First-principles data

- α-silver gallate: a learned potential, at 300 K with vibrations, on a structure that the potential relaxed and DFT didn't V(300 K) from an ML potential including phonons 11.92 A^3/atom; vs observed: AgGaO2 (Pna21): volume = 13.59 Å³/atom (293 K, diffraction)
- MoYN3 in C2/c: a learned potential, at 300 K with vibrations, on a structure that the potential relaxed and DFT didn't V(300 K) from an ML potential including phonons 14.28 A^3/atom